DFT (PBEsol) predicts that Ti2IrCo5 (space group Amm2) has an average volume per atom of 11.7 Å3/atom.
CHGNet 0.3.0 (machine-learned potential) gives cubic perovskite CaTiO₃ (under 8 GPa) an average volume per atom of 11.3 Å3/atom. When CaTiO3 (Pnma) at ambient pressure is measured, the volume is 11.18 Å³/atom (diffraction).
DFT (PBE) gives full-Heusler Co₂MnGa a magnetization M of 1.03 μ_B/atom. When Co2MnGa (Fm-3m) is measured, the saturation moment per atom is 1.01 μB (cubic Heusler).
PET-MAD-S 1.6 (machine-learned potential) gives K₂CdZnAs₂ (space group #187) (remark: doubtful: the cell is unstable against strain in DFT) a bulk modulus B of 34 GPa.
PET-OMAD-S (machine-learned potential) gives Ag₂GaAlS₄ (space group #82) a single-crystal elastic constant C44 of 21.68 GPa.
GFN1-xTB (tight binding) gives In₃Al₅P₈ (space group #8) a wavenumber of the lowest-lying optical phonon at the Brillouin zone centre (negative if imaginary) of 43.37 cm⁻¹.
DFT (PBEsol) gives Ga7InP8 (space group P3m1) an E_form of -0.36 eV atom⁻¹.
r2SCAN+D3(BJ) predicts that wurtzite CdS (space group P63mc) has a mh* (harmonic average over directions) of 0.402 m₀. Experiment gives CdS (P63mc) a hole mass of 0.8 m_e (300 K).
PBE0@PBE predicts that LiBiO₃ (space group #167) (under 5 GPa) has a calculated minimum vertical band gap of 2.752 eV. Experiment gives LiBiO3 (Pccn) at ambient pressure an optical gap of 1.8 eV (diffuse reflectance).
DFT (PBEsol) gives hcp Ni a magnetization M of 0.65 μ_B/atom. Experimentally, Ni (Fm-3m) has a saturation moment per atom of 0.6 μB (bulk value).
DFT (PBEsol) gives InAlSb₂ (space group #8) (under biaxial strain of -1.5% in the (010) plane) an a of 16.38 Å, a unit cell dimension b of 4.525 Å, a c lattice constant of 10.51 Å, a density ρ of 5.123 g/cc, an average nearest-neighbor distance of 2.686 Å and a shortest Al–X distance (X in the first shell) of 2.627 Å.
DFT (PBEsol) gives B2 CoAl (space group Pm-3m) a density of states N(E) averaged over approximately EF ± 0.2 eV of 0.500 states/eV per atom and an avg. Fermi velocity vF of 3.052 10⁵ m/s.
GLLB-SC predicts that SiO₂ (space group #15) (remark: doubtful) has a mh* (harmonic average over directions) of 3.248 m₀.
DFT-LDA gives Ti₃MoSi₈ (space group #21) a density of states N(E) averaged over approximately EF ± 0.4 eV of 0.332 states/eV per atom.
DFT (PBEsol) gives GaBO₂S (space group #46) (under +3.6% shear between [010] and [001]) (remark: doubtful) a mh* (harmonic average over directions) of 2.820 m₀.
AM05 gives rock salt HfC (+1.5% [001] uniaxial strain) (remark: doubtful: the differences between the cells may be largely numerical noise or rounding; without LO-TO splitting) a highest phonon wavenumber at q = 0 (without LO–TO splitting) of 471 cm⁻¹.
SevenNet-l3i5+D3(BJ) (machine-learned potential) gives In3GaSe3S (space group P3m1) (-0.75% biaxial strain in the (0001) plane) a strain energy per atom of 0.828 meV/atom and a mean in-plane stress σ∥ (positive = tensile) of -0.668 GPa.
MACE-MPA-0 (machine-learned potential) gives Pt4GeSi (space group C2/m) (remark: without LO-TO splitting) a highest phonon wavenumber at q = 0 (without LO–TO splitting) of 353 cm⁻¹.
DFT (PBE) predicts that InGaP₂ (space group #31) has a calculated Eg of 1.06 eV. Experiment gives Ga0.5In0.5P (alloy, F-43m) a band gap of 1.9 eV (298 K, direct, random alloy (disordered Ga/In)).
optB88-vdW predicts that Cu₆GaPb (space group #25) (-3% uniaxial deformation along [100], cell otherwise fixed) has a density of states N(E) averaged over approximately EF ± 0.2 eV of 0.285 states/eV per atom, a strain energy per atom of 7.605 meV/atom and a tension-positive uniaxial stress of -5.800 GPa.
DFT (PBEsol) gives Sr₂ZrSnO₆ (space group #87) an E_form of -2.89 eV atom⁻¹.
r2SCAN+D3(BJ) gives Ag₂ZnSiSe₄ (space group #1) (remark: doubtful: it includes the strain energy of another functional's geometry) an E_form of -0.40 eV atom⁻¹.
PET-OMAD-S (machine-learned potential) predicts that CuAl3 (space group P4/mmm) has a θD from elastic constants of 418.4 K.
DFT (PBE) predicts that Cu₆InAuS₄ (space group #148) (remark: doubtful) has a density of states N(E) averaged over approximately EF ± 0.4 eV of 0.220 states/eV per atom.